When Mn2CuPdNi2 [P4/mmm] (at 4 GPa) is calculated with r²SCAN, the lattice parameter a is 2.950 Å, the unit cell dimension c is 8.551 Å, the ρ is 8.862 g/cc, the mean NN distance is 2.497 Å and the average distance from the Cu site to its 12 nearest neighbors is 2.567 Å.
We ran GGA-PBEsol on Pt7Ni4 [P-1] (+1% biaxial strain in the (010) plane) and found that its lattice parameter a is 4.648 Å, its lattice parameter b is 4.622 Å, its unit cell dimension c is 7.140 Å, its ρ is 17.68 g/cc, its mean NN distance is 2.643 Å and its min. Pt–1NN distance is 2.620 Å.
When C6HF5O [Cc] is calculated with r2SCAN+D3(BJ), the lattice parameter a is 21.14 Å, the lattice parameter b is 5.649 Å, the unit cell dimension c is 16.25 Å, the ρ is 2.130 g/cc, the mean NN distance is 1.280 Å and the lattice parameter β (conventional cell) is 117.4 deg.
When scheelite-type KTcO4 (-1.6% equibiaxial strain in (001)) is calculated with GGA-PBEsol, the lattice parameter a is 5.564 Å, the unit cell dimension c is 12.78 Å, the ρ is 3.376 g/cc, the mean NN distance is 1.891 Å, the min. O–1NN distance is 1.712 Å and the maximum first-shell O–neighbour separation r_max is 1.712 Å. In experiments on unstrained KTcO4 (scheelite, I41/a), a = 5.654 Å (X-ray diffraction).
We ran r²SCAN on CdMnTe2 [Cm] (-2% equibiaxial strain in (001)) and found that its lattice parameter a is 7.705 Å, its lattice parameter b is 4.484 Å, its unit cell dimension c is 7.988 Å, its ρ is 5.368 g/cc, its mean NN distance is 2.744 Å and its min. Te–1NN distance is 2.723 Å.
We ran GGA-PBEsol on Sc2IrCo [P4/mmm] (P4/mmm ordered phase, 67% dissimilar pairs) and found that its lattice parameter a is 4.445 Å, its unit cell dimension c is 3.147 Å, its ρ is 9.109 g/cc and its mean NN distance is 2.723 Å.
We ran r²SCAN on 15R-ZnS and found that its lattice parameter a is 3.806 Å, its unit cell dimension c is 46.79 Å, its ρ is 4.135 g/cc, its mean NN distance is 2.333 Å, its min. Zn–1NN distance is 2.331 Å and its maximum first-shell Zn–neighbour separation r_max is 2.338 Å. Experiment gives it a = 3.822, c = 46.79 Å (15R, hexagonal axes). Experiment gives ZnS (wurtzite 2H, P63mc) a density of 4.089 g/cm³ (X-ray density).
We ran r²SCAN on Hf4C2AsS [P-6m2] and found that its lattice parameter a is 3.401 Å, its unit cell dimension c is 12.19 Å, its ρ is 11.49 g/cc, its mean NN distance is 2.399 Å, its min. C–1NN distance is 2.293 Å and its maximum first-shell C–neighbour separation r_max is 2.319 Å.
We ran r²SCAN on hexagonal BaF2 (under an applied pressure of 16 GPa) and found that its lattice parameter a is 4.248 Å, its unit cell dimension c is 5.446 Å, its ρ is 6.841 g/cc, its mean NN distance is 2.543 Å, its min. Ba–1NN distance is 2.453 Å and its maximum first-shell Ba–neighbour separation r_max is 2.453 Å. In experiments on BaF2 (fluorite, Fm-3m) at ambient pressure, the density is 4.88 g/cm³ (single crystal, theoretical (X-ray) density).
When Ca4Zr3O10 [I4/mmm] (at 4 GPa) is calculated with HSE, the lattice parameter a is 4.070 Å, the unit cell dimension c is 28.09 Å, the ρ is 4.239 g/cc, the mean NN distance is 2.143 Å, the min. O–1NN distance is 2.028 Å and the maximum first-shell O–neighbour separation r_max is 2.159 Å.
We ran GGA-PBEsol on UCuSb2 [P4/nmm] and found that its lattice parameter a is 4.294 Å, its unit cell dimension c is 9.299 Å, its ρ is 10.56 g/cc and its mean NN distance is 2.867 Å. Experiment gives it c = 9.64 Å.
We ran r2SCAN+D3(BJ) on 2H-TaSe2 and found that its lattice parameter a is 3.447 Å, its unit cell dimension c is 12.98 Å, its ρ is 8.428 g/cc, its mean NN distance is 2.591 Å, its min. Se–1NN distance is 2.591 Å and its maximum first-shell Se–neighbour separation r_max is 2.591 Å. Experimentally, it has a = 3.437, c = 12.8 Å (powder XRD) and a density of 8.66 g/cm³ (2H).
When wurtzite-stannite Cu2ZnSnS4 is calculated with HSE, the lattice parameter a is 7.651 Å, the lattice parameter b is 6.669 Å, the unit cell dimension c is 6.330 Å, the ρ is 4.518 g/cc, the mean NN distance is 2.337 Å and the min. Zn–1NN distance is 2.347 Å. As measured, Cu2ZnSnS4 (tetragonal, I-4) has a density of 4.6 g/cm³.
We ran r2SCAN+D3(BJ) on Ta2SiSeTe [P3m1] and found that its lattice parameter a is 3.635 Å, its unit cell dimension c is 9.413 Å, its ρ is 9.195 g/cc, its mean NN distance is 2.593 Å, its min. Te–1NN distance is 2.830 Å and its maximum first-shell Te–neighbour separation r_max is 2.830 Å.
When LiCd2GaS4 [I-4] (+4.5% equibiaxial strain in (001)) is calculated with HSE, the lattice parameter a is 5.897 Å, the unit cell dimension c is 10.67 Å, the ρ is 3.846 g/cc, the mean NN distance is 2.393 Å, the min. S–1NN distance is 2.307 Å and the maximum first-shell S–neighbour separation r_max is 2.606 Å.
We ran r²SCAN on Hf4AuGeC2 [P-6m2] (+3% equibiaxial strain in (0001)) and found that its lattice parameter a is 3.392 Å, its unit cell dimension c is 13.42 Å, its ρ is 12.52 g/cc, its mean NN distance is 2.456 Å, its min. C–1NN distance is 2.304 Å and its maximum first-shell C–neighbour separation r_max is 2.339 Å.